| Compound | Space group | Theory | Bulk modulus K [GPa] | experimental value |
|---|---|---|---|---|
| Mg₂TiGeO₆ | R3 | DFT (r2SCAN) | 183 | - |
| Pr2Br5 | P21/m | r2SCAN+rVV10 | 29 | - |
| K₂CuAlP₂ | P4̄m2 | r2SCAN+rVV10 | 37 | - |
| antifluorite Mg2Ge | Fm-3m | DFT (r2SCAN) | 56 | bulk modulus = 54.6 GPa (single crystal, from measured single-crystal elastic constants) |
| PrNi₅ | P6/mmm | DFT (r2SCAN) | 153 | - |
| Re₄TcC₃ | P6̄m2 | DFT (r2SCAN) | 416 | - |
| magnesium germanium nitride | I4̄2d | DFT (r2SCAN) | 164 | - |
| HfSiSe | P4/nmm | DFT (r2SCAN) | 51 | - |
| LiSr₄B₃N₆ | Im3̄m | DFT (r2SCAN) | 80 | - |
| V48Ga15BC16 | Fmm2 | DFT (r2SCAN) | 200 | - |
| InMo₃Te₃ | P6₃/m | r2SCAN+rVV10 | 43 | - |
| Na2Si2O5 | Pbcn | DFT (r2SCAN) | 63 | - |
| Li₂InGaSi₂Te₂Se₆ | P1 | r2SCAN+rVV10 | 29 | - |
| NaBa₄SiS₄ | I4̄ | DFT (r2SCAN) | 36 | - |
| LiPdCuSn | F4̄3m | r2SCAN+rVV10 | 109 | - |
| Co₂OsGe₂As₄ | P2₁/c | DFT (r2SCAN) | 150 | - |
| Hf₃Ti₃C₂N₃ | P1 | DFT (r2SCAN) | 221 | - |
| Pb₂HfS₄ | Pbam | r2SCAN+rVV10 | 44 | - |
| SrZr₂N₃ | P6₃/mmc | DFT (r2SCAN) | 181 | - |
| Gd₇Ti₅O₂₀ | P1 | DFT (r2SCAN) | 137 | - |
| ZnBe(CN₂)₂ | I4̄2d | DFT (r2SCAN) | 107 | - |
| ReCo₃Al₄ | R3̄m | DFT (r2SCAN) | 201 | - |
| Cu₄Sn₃Sb | P6₃/mmc | r2SCAN+rVV10 | 94 | - |
| Li₆Ba₈Mg₂NF₂₃ | Imm2 | DFT (r2SCAN) | 75 | - |
| Hf₂V₃Si | P6₃/mmc | DFT (r2SCAN) | 129 | - |
| Sr₃B₈O₁₃F₄ | Cm | DFT (r2SCAN) | 115 | - |
| RhBe₄Ga | F4̄3m | DFT (r2SCAN) | 171 | - |
| Ag₂AuSn | Pmmn | DFT (PBEsol) | 108 | - |
| Cd₂Zn₂PSe₂Br | P1 | r2SCAN+rVV10 | 53 | - |
| NaAgBeSiS₄ | I4̄ | DFT (r2SCAN) | 59 | - |
| Mg₃Ga₁₀As₁₂ | P3m1 | DFT (r2SCAN) | 66 | - |
| Sr2Ni3 | R-3m | DFT (r2SCAN) | 41 | - |